Simulation summary

tetragonal SiGe3 (#115) | Tersoff (force field) | highest Γ-point phonon frequency of the simulation cell: 434.2 cm⁻¹ | enthalpy of mixing ΔH_mix with respect to pure Fd-3m germanium and Fd-3m silicon: 6.123 meV/atom
monoclinic Ni2GeSi (100) surface (#4), 18.2 Å thick | DFT-r2SCAN | surface energy per unit area: 0.56 J m-2
hexagonal TaWS4 (#187), neutral S vacancy (V_S) (next to 3 W), 24 atoms per supercell, pure elements as reference | rev-vdW-DF2 | formation energy: 3.73 eV
InSb3Te6 (Pm) | PET-OMAD-S+D3(BJ) (machine-learned potential) | Voigt–Reuss–Hill shear modulus: 18.86 GPa | Young's modulus E in the Hill approximation: 50.19 GPa
trigonal Ag7In3 (#156), Sn substitutional on In (Sn_In) (site 3 of 3), 16.7% Sn substitution | DFT (LDA) | electronic density of states near the Fermi level (within about 0.4 eV): 0.303 states/eV per atom
tetragonal RhPt (#123), neutral B at an interstitial site (B_i), supercell size: 32 atoms, chemical potential limit: Rh-rich | PET-OMat-S (machine-learned potential) | formation energy: -0.35 eV
trigonal ZrSn2S6 (#164) | PBE+D3(BJ) | unit-cell edge length a: 3.658 Å | unit-cell parameter c: 17.33 Å
orthorhombic ZrGeTe4 (110) surface (#36), 3.9 Å thick | DFT-PBE | calculated Eg: 1.20 eV [lab value: ZrGeTe4 (Cmc21): optical gap = 0.5 eV (roughly, an indirect gap, at room temperature, from a Tauc plot, on bulk flakes)]